First-principles data

We ran r2SCAN on Li4IrH3 in No. 187 and found that its volume is 9.0 Å³/atom.

When LiAgGa2 in No. 225 is calculated with r2SCAN, the volume is 16.1 Å³/atom.

When ordered Hf0.5Zr0.5OSe in No. 4 is calculated with r2SCAN, the volume is 16.5 Å³/atom.

When SnNbS2 in No. 194 is calculated with r2SCAN, the volume is 21.1 Å³/atom. Measurements on it find a volume of 20.78 Å³/atom (diffraction).

When Mo3B2 in No. 127 is calculated with r2SCAN, the volume is 11.4 Å³/atom.

When LiHfON in No. 59 is calculated with HSE06, the volume is 10.4 Å³/atom.

When In3Pb in No. 221 is calculated with r²SCAN+rVV10, the volume is 27.1 Å³/atom.

When LiPdPtZn in F-43m is calculated with r2SCAN, the volume is 13.4 Å³/atom.

We ran r²SCAN+rVV10 on BaAuTeF in No. 129 and found that its volume is 23.8 Å³/atom.

When Mg3InN in No. 221 is calculated with r2SCAN, the volume is 16.6 Å³/atom.

We ran r2SCAN on Sr2BiSbO6 in No. 14 and found that its volume is 14.7 Å³/atom.

We ran r²SCAN+rVV10 on CaPbPoTe in No. 123 and found that its volume is 34.4 Å³/atom.